Calculated properties

Calculations on TiWO5 [I4mm] (at 20 GPa) with HSE yield a computed band gap of 2.30 eV.
Calculations on rhombohedral BiGaSe2Te [R3m] with LAK yield a computed band gap of 0.32 eV.
With PBE+D3(BJ), we obtain for hexagonal B4N3Sb [P-6m2] a computed band gap of 0.00 eV.
With HSE06@PBE, we obtain for orthorhombic Ba2OI2 [Cmmm] (-1% uniaxial deformation along [010]) a computed band gap of 3.61 eV.
Calculations on hexagonal TaWO4 [P-6m2] (biaxial ε∥ = +1.5%, (0001) plane) with GGA-PBEsol yield a computed band gap of 0.00 eV.
With LAK, we obtain for cubic NiSi2 [Fm-3m] (+2.4% uniaxial deformation along [001]) a computed band gap of 0.00 eV.
With PBE+D3(BJ), we obtain for tetragonal Ga2S2Te [I41md] (biaxial ε∥ = +0.8%, (001) plane) a computed band gap of 2.10 eV.
Calculations on tetragonal Rb2KScF6 [I4/m] with HSE yield a computed band gap of 8.77 eV.
Calculations on Nb6PtAu [Pm-3] with LDA yield a computed band gap of 0.00 eV.
Calculations on orthorhombic TaTi3Si4 [Pmm2] (at the lattice parameters of ZrTi3Si4) with WC yield a computed band gap of 0.00 eV.
With HSE, we obtain for hexagonal BN [P63/mmc] (starting prototype: NiAs) a computed band gap of 2.53 eV. Experimentally, BN (hexagonal, P63/mmc) has a band gap of 5.95 eV (single crystal, direct).
Calculations on monoclinic InGa3N4 [Pc] with vdW-DF-cx yield a computed band gap of 0.97 eV. When In0.25Ga0.75N (alloy, wurtzite, P63mc) is measured, the band gap is 2.71 eV (film, spectroscopic ellipsometry).
Calculations on nickeline (NiAs) [P63/mmc] (on the lattice of MnAs) with LDA yield a computed band gap of 0.00 eV. In experiments on unstrained NiAs (niccolite, P63/mmc), the band gap is 0 eV (metallic, no gap).
With r²SCANh, we obtain for orthorhombic La2TiO5 (+2.4% uniaxial deformation along [100]) a computed band gap of 4.71 eV.
With LAK, we obtain for tetragonal SrPbTi2O6 [P4/mmm] a computed band gap of 2.41 eV. Measurements on Pb0.5Sr0.5TiO3 (alloy) find an optical gap of 3.55 eV (film).
Calculations on trigonal InGaPAs [P3m1] with HSE06+D3(BJ) yield a computed band gap of 0.66 eV.